## KTlCu₄Nb₂S₈ (space group Pm)
r²SCAN+SOC results
computed band gap E_g: 1.7 eV

## Hg₃HfTi₂N₆ (space group C2/m)
PET-OMat-S (machine-learned potential) results
bulk elastic modulus: 152 GPa

## LaPbSbO₆ (space group P312)
r²SCAN results
lowest optical-branch frequency at the BZ center (negative for an imaginary mode): 91.76 1/cm
⟨ε_∞⟩: 4.092
directionally averaged long-wavelength refractive index: 2.023
double refraction (n_e − n_o): -0.147

## molybdic anhydride (space group P6₃22)
HSE results
mean atomic volume: 12 Å³/atom
lab value: MoO3 (Pnma): volume = 12.69 Å³/atom (diffraction)

## AgTeO (space group P1), -3% biaxial strain in the (001) plane, other dimensions held
r²SCAN results
remark: without LO-TO splitting
highest optical phonon frequency at Γ: 656 1/cm

## Sc₃In₂Al₂N₇ (space group R3̄m)
PBE0 results
elastic stiffness c33: 485.6 GPa
elastic stiffness c44: 137.2 GPa
Voigt-Reuss-Hill Poisson ratio ν_VRH: 0.232
longitudinal sound velocity v_l (polycrystalline): 8.563 km/s
polycrystalline shear wave velocity: 5.057 km/s
θ_D from the mean sound velocity: 755.8 K

## MgPb₂SnTe₄ (space group P2/m)
AM05 results
remark: doubtful: the gap is so narrow that the bands may be crossed or inverted
computed smallest direct gap: 0.410 eV

## B₂AsP (space group Cm)
r²SCAN results
bulk elastic modulus: 156 GPa

## NbPd₂ (space group Immm), (100) biaxial strain, ε = -1%
HSE results
mean atomic volume: 15 Å³/atom

## Mg₂CoZn₂Cu (space group C2/m)
r²SCAN+rVV10 results
density of states N(E) averaged over approximately E_F ± 0.2 eV: 0.402 states/eV per atom

## FrK2I2Br (space group Cm), on the lattice of FrRb2I2Br
r²SCAN results
lowest optical-branch frequency at the BZ center (negative for an imaginary mode): 22.09 1/cm
⟨ε_∞⟩: 2.555
directionally averaged long-wavelength refractive index: 1.599

## Zr₂Zn (space group P6₃/mmc)
r²SCAN results
c-axis resistivity–mean free path product: 11.34 10⁻¹⁶ Ω m²

## K₃Ag₃P₂ (space group R3̄m)
GGA-PBEsol results
E_form: -0.3 eV/atom

## LuZrPd2Sb2 (space group P-3m1), on the lattice of LaZrPd2Sb2
MACE-MPA-0 (machine-learned potential) results
remark: without LO-TO splitting
highest optical phonon frequency at Γ: 158 1/cm

## Hg4CdSeTe4 (space group R3m)
PET-OMAD-S (machine-learned potential) results
bulk elastic modulus: 42 GPa

## AgCuSb (space group F4̄3m), (001) biaxial strain, ε = -3%
r²SCAN results
lowest optical-branch frequency at the BZ center (negative for an imaginary mode): 90.84 1/cm

## Na4Ni3Pd3 (space group Cm)
r²SCAN results
remark: doubtful
bulk elastic modulus: 54 GPa

## PdAu₂In (space group I4̄m2)
LAK results
density of states N(E) averaged over approximately E_F ± 0.2 eV: 0.376 states/eV per atom
Fermi-surface average of v_F: 9.402 10⁵ m/s
energy relative to the P4/mmm phase: 2.68 meV/atom

## InTlBi2 (space group I-42d)
GGA-PBEsol results
density of states N(E) averaged over approximately E_F ± 0.2 eV: 0.168 states/eV per atom

## SnPbS₂ (space group Pm)
LDA results
E_form: -0.6 eV/atom

## TiAl₂ (space group P6/mmm)
rSCAN results
density of states N(E) averaged over approximately E_F ± 0.2 eV: 0.865 states/eV per atom
Fermi-surface average of v_F: 2.925 10⁵ m/s

## Ba₂Sn₃O₈ (space group C2/m), (001) biaxial strain, ε = -0.75%
HSE results
computed smallest direct gap: 4.488 eV
strain-induced change in total energy: 0.786 meV/atom
average in-plane stress (σ_xx + σ_yy)/2 (tensile > 0): -1.047 GPa

## rock-salt magnesium selenide, uniaxial strain ∥ [001]: +3.6%, transverse dimensions constant
r²SCAN results
remark: without LO-TO splitting
highest optical phonon frequency at Γ: 186 1/cm

## RuAl7 (space group Pmmm)
r²SCAN results
mass density: 3.973 g cm⁻³
mean nearest-neighbour (NN) spacing: 2.658 Å
cell parameter a: 2.930 Å
unit-cell parameter b: 3.757 Å
c-axis lattice parameter: 11.01 Å
⟨d_NN⟩ (Ru site, 12-fold coordination): 2.723 Å

## GaScInN₃ (space group Imm2)
PBE0 results
computed band gap E_g: 3.0 eV

## Al₄NAs₃ (space group Pmm2)
SOGGA results
density of states N(E) averaged over approximately E_F ± 0.2 eV: 0.053 states/eV per atom

## La₂ScSn₂ (space group Immm)
mBEEF results
mean atomic volume: 30 Å³/atom

## CaCdV₂O₇ (space group C2)
GGA-PBEsol results
bulk elastic modulus: 84 GPa

## ZrFe₂Ga (space group Fm3̄m), at the lattice parameters of TiFe₂Ga
r²SCAN results
remark: doubtful: a control may not isolate what it is meant to, or may not be quite as described
mean nearest-neighbour (NN) spacing: 2.505 Å
⟨d_NN⟩ (Zr site, 8-fold coordination): 2.505 Å

## TaRuAs (space group F4̄3m), (111) biaxial strain, ε = -1.5%
PET-OMat-S (machine-learned potential) results
strain-induced change in total energy: 6.005 meV/atom
average in-plane stress (σ_xx + σ_yy)/2 (tensile > 0): -3.755 GPa

## La₄S₄TeSe (space group C2/m)
r²SCAN results
E_form: -2.3 eV/atom

## Ga5Al3Sb4As4 (space group Amm2), -1.5% uniaxial strain along [100]
GGA-PBEsol results
remark: without LO-TO splitting
highest optical phonon frequency at Γ: 346 1/cm